tetragonal Ba₂PtGaO₂ (space group No. 129) by DFT (r2SCAN) => shear modulus 40 GPa, Young's modulus 105 GPa
trigonal MgBr₂ (space group No. 164) by r²SCAN+rVV10 => density 3.85 g/cm³, cohesive energy 3.30 eV/atom; vs measured: density 3.72 g/cm³ (given as specific gravity), cohesive energy 222.9 kcal/mol
orthorhombic SrCu₁₀MnSb₄S₁₃ (space group No. 42) by hybrid DFT (HSE06) => volume 21 Å³/atom
(1 1 0) orthorhombic ZnInGa₂As₃Te surface (space group No. 36), against: TiO2 by r²SCAN+rVV10 => semilocal ionisation energy 4.96 eV, semilocal electron affinity 4.18 eV
rhombohedral Os₂Nb₄N₃ (space group No. 160) by DFT (LDA) => density 12.23 g/cm³, energy above competing phases 139 meV/atom, states at Fermi level 0.53 per eV per atom
cubic AuGe₂ (space group No. 205) by DFT (r2SCAN) => computed band gap 0.0 eV
rhombohedral CuTaO₃ (space group No. 167) by hybrid DFT (HSE06) => computed least direct gap 2.16 eV, computed band gap with spin-orbit coupling 2.07 eV; vs measured: band gap 2.23 eV (powder, diffuse reflectance)
rhombohedral Ca₆La₁₄BeSn₇O₄₂ (space group No. 146) by DFT (r2SCAN) => shear modulus 55 GPa, Young's modulus 141 GPa
hexagonal Ti₂BiAs (space group No. 194) by DFT (r2SCAN) => net moment 0.0 μB/atom
Na4In3GaGe4Se16 (space group P-4) by r²SCAN+rVV10 => shear modulus 10 GPa, Young's modulus 27 GPa
Mg7Zn3O10 (space group Pmmn) by hybrid DFT (HSE06) => net moment 0.0 μB/atom
monoclinic ZnH(OH) (space group No. 4) by DD-r²SCANH with spin-orbit coupling => computed band gap 6.7 eV
(2 1 1) orthorhombic Mn₇Fe₅Ge₆ surface (space group No. 38) by DFT (r2SCAN) => surface energy 1.4 J/m2
CuHg3Br7 (space group R-3), neutral Hg vacancy, Hg-rich by r²SCAN+rVV10 => defect formation energy 1.4 eV
TiW3C4 (space group R-3m), (10-14) surface by DFT (r2SCAN) => work function 4.2 eV
cubic PtSiS (space group No. 198) by r²SCAN+rVV10 => volume 16 Å³/atom
trigonal Mg₁₁Al₂O₂(NH)₂(CN₂)₉Cl₂ (space group No. 164) by r²SCAN+rVV10 => volume 11 Å³/atom
(1 1 1) orthorhombic Ta₄ReN₃ surface (space group No. 38) by DFT (r2SCAN) => surface energy 3.0 J/m2
cubic Ni₇Si (space group No. 212) by DFT (r2SCAN) => largest atomic moment 0.61 μB, magnetisation 0.45 T, size of the spin polarisation at Fermi level 67 %, lead of parallel spins over the best other order 8 meV per magnetic atom
SnTa2SeS4 (space group P-1) by r²SCAN+rVV10 => density 6.58 g/cm³, energy above competing phases 9 meV/atom, cohesive energy 5.41 eV/atom, states at Fermi level 0.33 per eV per atom
orthorhombic Pd₃₁Se₆ (space group No. 35) by r²SCAN+rVV10 (remark: the magnetic order is undecided) => net moment 0.1 μB/atom
monoclinic La₂Tm₃Ru₂ (space group No. 15) by DFT (PBEsol) (remark: 4f moments left out) => net moment 0.0 μB/atom
(10-11) rhombohedral LiCuZnTe₂ surface (space group No. 160) by DFT (r2SCAN) (remark: may be polar) => surface energy 0.3 J/m2
Tb5Ag2Sb (space group Fmmm) by r²SCAN+rVV10 (remark: 4f moments left out; the magnetic order is undecided) => net moment 0.2 μB/atom
rhombohedral TiMo₃C₄ (space group No. 160) by DFT (r2SCAN) => energy of formation -0.4 eV/atom
PdAlSi (space group F-43m) by DFT (r2SCAN) => density 5.53 g/cm³, energy above competing phases 120 meV/atom, cohesive energy 4.62 eV/atom, states at Fermi level 0.32 per eV per atom
monoclinic Pb(CO₃)₂ (space group No. 14) by DFT (r2SCAN) => energy of formation -1.2 eV/atom
(0 0 1) orthorhombic BaCuGe surface (space group No. 62) by DFT (r2SCAN) => surface energy 0.7 J/m2
(10-17) rhombohedral La₂Ni₂S surface (space group No. 166), spin-paired calculation by DFT (PBEsol) => work function 3.0 eV
BiTaO5 (space group Cc) by DFT (r2SCAN) => shear modulus 66 GPa, Young's modulus 166 GPa
orthorhombic GeTe (space group No. 29) by r²SCAN+D4 => barrier to sliding 1.07 meV/Å²
RaSc2Os (space group P4/nmm) by DFT (r2SCAN) => volume 35 Å³/atom